DFT results

crystal	symmetry	system	functional	remark	result	experiment
GaB2NAs2	P3m1, #156	at 6 GPa	PBEsol	-	average volume per atom 12.6 Å3/atom	-
Ru-Au compound RuAu	P4/nmm, #129	-	OFR2	-	near-Fermi-level density of states (DOS, window half-width ≈ 0.2 eV) 0.818 states/eV per atom; mean Fermi velocity ⟨vF⟩ 4.125 10⁵ m/s	-
Zn2Sn2S3Se	Cm	-	r2SCAN	doubtful: it relaxed to a cell whose proportions differ from the given one's by over 8%	static εr 10.5	-
Ga2SbTe4	I4/m, #87	-	PBEsol	-	near-Fermi-level density of states (DOS, window half-width ≈ 0.4 eV) 0.510 states/eV per atom; frequency of the highest optical mode at Γ in the computed cell 217.8 cm-1	-
KHF2	R-3m, #166	-	SCAN+rVV10	-	average volume per atom 16.5 Å3/atom	KHF2 (I4/mcm): volume 13.68 Å³/atom (diffraction)
B4P3Sb	Amm2	-	HSE06	-	calculated band gap 1.05 eV	-
Ba4BiTe2I	I4/mmm, #139	-	PBEsol	-	Debye temperature (elastic) 158.7 K	-
NaBaSF	P4/nmm, #129	-	PBEsol	-	average volume per atom 21.9 Å3/atom	-
BaSr3O4	Pm-3m	at 2 GPa	rigid-ion Morse (force field)	-	average volume per atom 17.6 Å3/atom	-
marcasite FeS2	-	+1.5% biaxial strain in the (001) plane	r2SCAN	without LO-TO splitting	highest-frequency Γ mode without LO–TO splitting 437 cm-1	unstrained FeS2 (Pnnm): highest zone-centre phonon 455 cm⁻¹ (Raman scattering)
Hf2PbC MAX phase	-	+1.5% biaxial strain in the (0001) plane	PBEsol	-	near-Fermi-level density of states (DOS, window half-width ≈ 0.2 eV) 0.380 states/eV per atom; E_strained − E_unstrained 6.900 meV/atom; average in-plane stress (σxx + σyy)/2 (tensile > 0) 4.194 GPa	-
Cs2SeI4	I4/mmm	on the lattice of Cs2TeI4	HSE06	without LO-TO splitting	highest-frequency Γ mode without LO–TO splitting 137 cm-1	-
MgSeO4	Cmcm, #63	-	HSE06+BSE	-	binding energy of the lowest Q = 0 exciton 1.438 eV; lowest bright exciton energy 3.942 eV; refractive index at λ = 589 nm from the Bethe–Salpeter equation 1.807	-
MgSnSe2	P-3m1	on the lattice of MgGeSe2	r2SCAN	-	mean nearest-neighbor separation 2.741 Å; average Sn-site bond length (6 nearest neighbors) 2.929 Å	-
Zr-V-Ga compound ZrVGa	I4/mmm, #139	-	r2SCAN	-	lowest zone-center optical phonon frequency (negative if imaginary) 114.8 cm-1	-
tetragonal CaCl2	-	-	PBEsol	-	calculated Eg^dir 5.261 eV	CaCl2 (Pnnm): band gap 10.5 eV (single crystal, XPS and quantum yield)
Co-Ru-Sn compound CoRu3Sn8	P422, #89	-	HSEsol	-	calculated band gap 0.00 eV	-
AgCdPO4	I-4, #82	-	PBEsol	without LO-TO splitting	highest-frequency Γ mode without LO–TO splitting 981 cm-1	-
ScSnIO6	P312, #149	-1.2% biaxial strain in the (0001) plane	HSE06	-	calculated Eg^dir 2.263 eV	-
Cs2AgPBr6	Fm-3m, #225	-	AM05	doubtful: it includes the strain energy of another functional's geometry	formation energy from the elements -0.97 eV/atom	-
sodium silver hafnium sulfide NaAg3HfS4	P-43m, #215	-	PBEsol	-	static εr 7.1	-
Mo3Al5	Fmm2	-	HSEsol	-	calculated band gap 0.00 eV	-
MnNi7	Fm-3m	-2.25% biaxial strain in the (001) plane	r2SCAN	-	D_calc 9.113 g/cm³; mean nearest-neighbor separation 2.428 Å; min. Mn–1NN distance 2.428 Å; longest Mn bond length in the first coordination shell 2.487 Å; out-of-plane strain ε⊥ for the (001) orientation 2.485 %	-
In5P4Sb	I-4m2, #119	-3% biaxial strain in the (001) plane, other dimensions held	PET-OMAD-S (machine-learned potential)	without LO-TO splitting	highest-frequency Γ mode without LO–TO splitting 340 cm-1	-
ScGe2TaO8	I-4m2, #119	-	PBEsol	-	static refractive index n(0) averaged over directions 2.181; linear birefringence (e-ray index minus o-ray index) 0.134	-
Ca-Ag compound Ca2Ag	I4/mmm, #139	-	BLYP	-	elastic stiffness c13 22.58 GPa; elastic stiffness c33 43.30 GPa; elastic stiffness c44 18.28 GPa; isotropic Poisson ratio (VRH) 0.295; polycrystalline longitudinal sound velocity 3.819 km/s; isotropic aggregate VS 2.061 km/s	-
CsOsF6	R-3	+1.5% uniaxial strain along [1-100]	GAM	-	calculated band gap 1.68 eV	-
La3O4At	P4/mmm, #123	-	PET-MAD-S 1.6 (machine-learned potential)	without LO-TO splitting	highest-frequency Γ mode without LO–TO splitting 481 cm-1	-
hafnium niobium fluoride HfNbF6	Fm-3m, #225	-	PBEsol	doubtful: a missing or small moment may come from starting with too little spin, or none	lowest zone-center optical phonon frequency (negative if imaginary) 78.74 cm-1	-
hafnium zirconium titanium oxide HfZr2TiO8	Pm, #6	+2% biaxial strain in the (001) plane	GW (G₀W₀@PBE)	-	calculated band gap 5.51 eV	-
gold palladium tin antimonide Au2Pd2SnSb	R3m, #160	-	r²SCAN+SOC	-	near-Fermi-level density of states (DOS, window half-width ≈ 0.2 eV) 0.382 states/eV per atom	-
MnFeIr6Al4	C2/m	-	r2SCAN	-	D_calc 14.01 g/cm³; mean nearest-neighbor separation 2.585 Å; unit cell dimension a 12.76 Å; b-axis lattice constant 4.244 Å; unit cell dimension c 7.351 Å; ∠(a, c) of the conventional cell 125.2 deg	-